Calculated properties

When Mo1 Ru3 (Pmm2, no. 25) is calculated with DFT (r2SCAN), the volume per atom is 14.0 Å³/atom.
When Hf1 N2 Ti2 (Immm, no. 71) (at a pressure of 5 GPa) is calculated with PET-OMat-S (machine-learned potential), the volume per atom is 12.2 Å³/atom.
We ran DFT-PBEsol on Au2 In1 La1 O4 (P3̄m1, no. 164) and found that its volume per atom is 17.0 Å³/atom.
When Ba1 Ca1 Cu1 (I4mm, no. 107) is calculated with rMS-RPBEl, the volume per atom is 35.3 Å³/atom.
We ran PET-MAD-S 1.6 (machine-learned potential) on As1 Cd1 Cs2 Mg1 P1 (I2₁2₁2₁, no. 24) and found that its volume per atom is 30.2 Å³/atom.
When Br4 K1 Rb2 Tl1 (P2/m, no. 10) is calculated with hybrid DFT (HSE06), the volume per atom is 40.1 Å³/atom.
We ran DFT-PBEsol on ZnHgSe2 (P3m1) and found that its volume per atom is 25.5 Å³/atom.
When Hf4PbGeAs6 (I-42m) is calculated with rMS-RPBEl, the volume per atom is 19.6 Å³/atom.
When As1 In4 N1 P2 (Pmm2, no. 25) is calculated with DFT-PBEsol, the volume per atom is 23.1 Å³/atom.
We ran DFT (r2SCAN) on Ba2 O5 Sb2 (P2₁/c, no. 14) and found that its volume per atom is 18.0 Å³/atom.
When S1 Se1 Sn2 Te2 (P3m1, no. 156) ((0001) plane strained biaxially by +2%) is calculated with HSE06+D3(BJ), the volume per atom is 26.5 Å³/atom.
We ran rVV10 on Cl2 Nb1 S2 (C2/m, no. 12) and found that its volume per atom is 22.0 Å³/atom. In the lab, Cl2 Nb1 S2 (C2/m) shows a volume of 21.75 Å³/atom (diffraction).
We ran EAM (force field) on Ag5 Pt1 (Pmmm, no. 47) and found that its volume per atom is 16.3 Å³/atom.
We ran DFT (LDA) on Li2 Ta3 (I4/mmm, no. 139) and found that its volume per atom is 16.7 Å³/atom.
We ran Stillinger-Weber (force field) on Cd1 Hg2 Se3 (P3m1, no. 156) and found that its volume per atom is 28.0 Å³/atom.
We ran r²SCAN-L on calcium nickel nitride (P4₂/mmc, no. 131) and found that its volume per atom is 14.7 Å³/atom. As measured, it has a volume of 14.98 Å³/atom (diffraction).
When Ge2 Se3 Sn2 Te1 (Pm, no. 6) (+3% uniaxial deformation along [010]) is calculated with rVV10, the volume per atom is 28.7 Å³/atom.
We ran TM on Ca4 Mg1 (I4/m, no. 87) and found that its volume per atom is 37.1 Å³/atom.
We ran DFT (LDA) on SiTe2 (I-42d) (+1.6% uniaxial strain along [001]) (remark: doubtful: it relaxed to a cell whose proportions differ from the given one's by over 8%) and found that its volume per atom is 30.3 Å³/atom.
When B8 aluminum phosphide is calculated with PET-OMat-S (machine-learned potential), the volume per atom is 16.2 Å³/atom.
When Au1 Sr2 (Pnnm, no. 58) is calculated with hybrid DFT (HSE06), the volume per atom is 42.6 Å³/atom.
When Ga1 Pt1 Zr1 (P6₃/mmc, no. 194) is calculated with PET-OMat-S (machine-learned potential), the volume per atom is 17.3 Å³/atom.
We ran DFT (LDA) on Ag1 Al1 Hg2 Te4 (I4̄2m, no. 121) and found that its volume per atom is 31.2 Å³/atom.
We ran DFT-PBEsol on Cs1 F3 O3 Rb2 W1 (R3, no. 146) and found that its volume per atom is 19.4 Å³/atom.
When Ba3SrGa4Si4 (P-6m2) (-2.25% uniaxial strain along [0001]) is calculated with PET-MAD-S 1.6 (machine-learned potential), the volume per atom is 25.4 Å³/atom.
When indium tantalate (Cmmm, no. 65) (-1% uniaxial deformation along [100]) is calculated with DFT (r2SCAN), the volume per atom is 12.3 Å³/atom. As measured, unstrained InTaO4 (P2/c) has a volume of 11.98 Å³/atom (diffraction).
We ran r²SCAN+SOC on Ag3AuSe2 (R32) (+2% uniaxial strain along [11-20]) and found that its volume per atom is 22.3 Å³/atom. Experimentally, unstrained Ag3AuSe2 (I4132) has a volume of 20.62 Å³/atom (diffraction).
When Ge1 Mo1 Si1 (P3₂12, no. 153) (at a pressure of 9 GPa) is calculated with optB88-vdW, the volume per atom is 14.0 Å³/atom.
We ran DFT (LDA) on MnCo2Al (Fm-3m) and found that its volume per atom is 10.8 Å³/atom.
We ran r²SCAN+SOC on tantalum arsenide (I4₁md, no. 109) (+1.5% uniaxial deformation along [001]) and found that its volume per atom is 17.5 Å³/atom.
We ran DFT (LDA) on monoclinic Ba₂BiTaO₆ ((100) plane strained biaxially by +2%) and found that its volume per atom is 15.7 Å³/atom.
We ran DFT (LDA) on Ge2 La1 Pd1 Sn1 (I4mm, no. 107) and found that its volume per atom is 21.0 Å³/atom.